DFT results

[PBEsol] rock-salt TlCl, (110)-plane biaxial strain: -1% (remark: without LO-TO splitting): top optical phonon = 86 cm⁻¹ [expt.: unstrained TlCl (Pm-3m): zone-centre TO phonon = 63 cm⁻¹ (infrared reflectivity oscillator fit)]
[SevenNet-l3i5 (machine-learned potential)] Ba4SiGe3 in Cm (remark: without LO-TO splitting): top optical phonon = 222 cm⁻¹
[SOGGA] cubic Fe₃As in #223 (remark: without LO-TO splitting): top optical phonon = 385 cm⁻¹
[r2SCAN+D3(BJ)] monoclinic C₇H₉N in #15, at 1.5 GPa (remark: without LO-TO splitting): top optical phonon = 3165 cm⁻¹
[MACE-MPA-0 (machine-learned potential)] rhombohedral GeZr₃SnO₁₀ in #160 (remark: without LO-TO splitting): top optical phonon = 576 cm⁻¹
[MACE-MPA-0 (machine-learned potential)] rhombohedral Ge₄SO₇ in #146 (remark: without LO-TO splitting): top optical phonon = 634 cm⁻¹
[PET-OMAD-S+D3(BJ) (machine-learned potential)] tetragonal Cd₄SSe₂Te in #115 (remark: without LO-TO splitting): top optical phonon = 266 cm⁻¹
[PBEsol] CaYLi2In2 in P-3m1 (remark: without LO-TO splitting): top optical phonon = 353 cm⁻¹
[PET-OMat-S (machine-learned potential)] trigonal Fe₆PtNi₂ in #164 (remark: without LO-TO splitting): top optical phonon = 295 cm⁻¹
[SevenNet-0 (machine-learned potential)] Co3Cu2Al in C2/m (remark: without LO-TO splitting): top optical phonon = 326 cm⁻¹
[PBEsol] NbS₂, nanosheet (remark: without LO-TO splitting): top optical phonon = 403 cm⁻¹
[SevenNet-0 (machine-learned potential)] hexagonal Nb₅Sn₃C in #193 (remark: without LO-TO splitting): top optical phonon = 446 cm⁻¹
[MACE-MPA-0 (machine-learned potential)] tetragonal ZrTa₇ in #123 (remark: without LO-TO splitting): top optical phonon = 147 cm⁻¹
[SevenNet-l3i5+D3(BJ) (machine-learned potential)] rhombohedral Ga₄Al₃NAs₆ in #160 (remark: without LO-TO splitting): top optical phonon = 497 cm⁻¹
[PBEsol] LiIO3 in P63, +2% uniaxial strain along [0001] (remark: without LO-TO splitting): top optical phonon = 778 cm⁻¹ [expt.: unstrained LiIO3 (P63): highest zone-centre phonon = 848 cm⁻¹ (single crystal, E1 polar mode, Raman)]
[MACE-MPA-0 (machine-learned potential)] Mg2YIn3 in Cmmm (remark: without LO-TO splitting): top optical phonon = 204 cm⁻¹
[PET-OMat-S (machine-learned potential)] TiMo8 in I4/mmm (remark: without LO-TO splitting): top optical phonon = 269 cm⁻¹
[HSE06] α-NbO₂ in #88, (001)-plane biaxial strain: +0.5% (remark: without LO-TO splitting): top optical phonon = 831 cm⁻¹
[PBEsol] MoRu5CoAl5 in I-4m2 (remark: without LO-TO splitting): top optical phonon = 385 cm⁻¹
[PET-MAD-S 1.6 (machine-learned potential)] Zn4Ga2N in I41/amd (remark: without LO-TO splitting): top optical phonon = 409 cm⁻¹
[PET-OMat-S (machine-learned potential)] monoclinic LuScTl₂Se₄ in #10 (remark: without LO-TO splitting): top optical phonon = 218 cm⁻¹
[PBEsol] cubic CaPt₄Ag in #216 (remark: without LO-TO splitting): top optical phonon = 251 cm⁻¹
[HSE06+D3] CO₂-III in #64, at 6 GPa (remark: without LO-TO splitting): top optical phonon = 2480 cm⁻¹ [expt.: CO2 (alpha-CO2 (cubic), Pa-3): highest zone-centre phonon = 2344 cm⁻¹ (film, 65 K, infrared transmission spectroscopy)]
[MACE-MPA-0 (machine-learned potential)] Sr2CuMnO3Se in P4/nmm (remark: without LO-TO splitting): top optical phonon = 495 cm⁻¹